Crystal, Symmetry, System, Theory, Result, lab value
Nd2CN2O2, P-3m1, -, LDA+U, magnetic moment 0.9 Bohr magnetons per atom, -
M'-lutetium orthotantalate, P2/c, -, MACE-MPA-0+D3(BJ) (machine-learned potential), volume per atom 12 A^3/atom, volume = 11.92 Å³/atom (diffraction)
La₆NO₅, C2/m, -, r2SCAN+rVV10, formation energy per atom -2.9 eV per atom, -
Ca₂Pt₂In₃Sn, Cm, "substitutional Zn on the In site (next to 5 Ca, 3 In, 3 Pt and 1 Sn), 16.7% Zn-doped", r2SCAN, lattice parameter a 10.53 Å; unit-cell parameter b 4.412 Å; c 7.656 Å; average distance from the dopant site to its 12 nearest neighbors 3.120 Å; change in average atomic volume -1.745 %, -